Calculated properties

| Compound | Space group | System | Theory | Remark | Result | measured |
|---|---|---|---|---|---|---|
| trigonal AlGaN2 | P3m1, trigonal | - | SevenNet-l3i5 (machine-learned potential) | - | formation energy -0.98 eV per atom | - |
| BrNSn2 | - | sheet | r²SCAN | - | mean in-plane Young's modulus of the sheet 58.31 N/m | - |
| rhombohedral O4Y2Zn | R3m, rhombohedral | -1.5% biaxial strain parallel to (11-20) | PBE | - | volume 14.5 Å³ per atom | - |
| cubic CaO6SbTa | F-43m, cubic | - | PBE | - | volume 13.9 Å³ per atom | - |
| InAl5 | P2/m | - | PBE | - | volume 18.4 Å³ per atom | - |
| tetragonal Al2GaP3 | I-4m2, tetragonal | - | PBEsol | - | calculated band gap 1.45 eV | - |
| hexagonal C2NbTa | P-6, hexagonal | -2.4% biaxial strain parallel to (0001) | PET-MAD-S 1.6 (machine-learned potential) | - | energy relative to the unstrained cell 25.94 meV/atom; mean in-plane stress, positive in tension -14.57 GPa | - |
| double perovskite Ba2LiO6Os | - | +1.5% biaxial strain parallel to (111) | PW91 | doubtful: the smearing may have much effect on the result | spin polarisation near the Fermi level 12.03 %; largest spin moment on one atom 0.090 μB | - |
| wurtzite zinc oxide | - | - | revPBE+D3(BJ) | - | volume 12.2 Å³ per atom | volume = 11.90 Å³/atom (293 K, diffraction) |
| rhombohedral B2InO6Sc | R-3, rhombohedral | uniaxial strain ∥ [1-100]: -1.2% | PBEsol | - | volume 10.2 Å³ per atom | - |
| tetragonal Cd2SSe | P4/mmm, tetragonal | +2% biaxial strain parallel to (001) | PET-MAD-S 1.6 (machine-learned potential) | - | volume 22.1 Å³ per atom | - |
| PbAl2HfO6 | Imm2 | - | PBE | - | density 8.209 g/cm³; mean distance to the nearest neighbour 1.980 Å; lattice constant a 5.449 Å; lattice constant b 7.524 Å; lattice constant c 5.286 Å; mean distance from the Pb site to its 5 nearest neighbours 2.517 Å | - |
| trigonal GeO4Si | P3, trigonal | P3 site ordering, fraction of unlike pairs = 50% | rigid-ion Morse (force field) | - | energy relative to the P321 order -4.774 meV/atom | - |
| trigonal C3NbTa2 | P3, trigonal | - | SevenNet-l3i5 (machine-learned potential) | - | shear modulus (Hill average) 77.25 GPa; Young's modulus (Hill average) 209.9 GPa; elastic constant C11 265.8 GPa; elastic constant C12 191.2 GPa; elastic constant C13 214.4 GPa; elastic constant C33 638.5 GPa | - |
| monoclinic CdO6Zn5 | Cm, monoclinic | uniaxial strain ∥ [001]: +0.8% | PBEsol | - | volume 12.5 Å³ per atom | - |
| In3N2Sb | Imm2 | - | r²SCAN | - | volume 20.5 Å³ per atom | - |